Simulation summary

## CoMn₈ (I4/mmm)
r2SCAN results
remark: not the ground state; doubtful; without LO-TO splitting
highest Γ-point phonon frequency: 281 cm-1

## hexagonal BaBr2 (P-62m), -3% uniaxial strain along [1-100]
r2SCAN results
average volume per atom: 34.0 Å^3/atom
experiment: unstrained BaBr2 (Pnma): volume = 33.90 Å³/atom (diffraction)

## InGa₅P₃Sb₃ (P3m1), on the lattice of InAl5P3Sb3
HSE06 results
lowest optical phonon frequency at Γ (imaginary shown as negative): 30.51 cm-1

## La₄Cr₄SeS (C2/m)
PBEsol results
remark: not the ground state; doubtful
K0: 85 GPa

## InAl₂P₃ (Imm2), at 4 GPa
r2SCAN results
maximum distance from Al to its first-shell neighbors: 2.349 angstrom
(V − V0)/V0: -4.290 %

## Ce₃GaN (Pm3̄m)
r2SCAN results
remark: doubtful
average volume per atom: 23.4 Å^3/atom

## Ge₂Sn₃Si₂C (Amm2)
HSE06 results
remark: doubtful: the cell and its end members may not have kept one structure
ΔH_mix relative to Ge₂Si₅C (Amm2) and Ge₂Sn₅C (Amm2): 154.3 meV per atom

## Ba₂La₂O₂Se₃ (C2/m)
r²SCAN+D3(BJ)-ATM results
remark: doubtful: it includes the strain energy of another functional's geometry
enthalpy of formation: -2.82 eV/atom

## Hf₂ZrC₂ (R3̄m)
HSE06 results
calculated bandgap: 0.00 eV

## CdMg₄S₂Se₃ (R3m)
r2SCAN results
remark: without LO-TO splitting
highest Γ-point phonon frequency: 388 cm-1

## MgPbCdZnTe₄ (P2/m), on the lattice of MgPbCdSnTe4
MACE-MPA-0 (machine-learned potential) results
lowest optical phonon frequency at Γ (imaginary shown as negative): -92.94 cm-1

## chalcopyrite-type zinc silicon phosphide, -2% uniaxial strain along [110]
PET-OMat-S (machine-learned potential) results
strain energy: 3.684 meV per atom
uniaxial stress σ (positive in tension): -3.035 GPa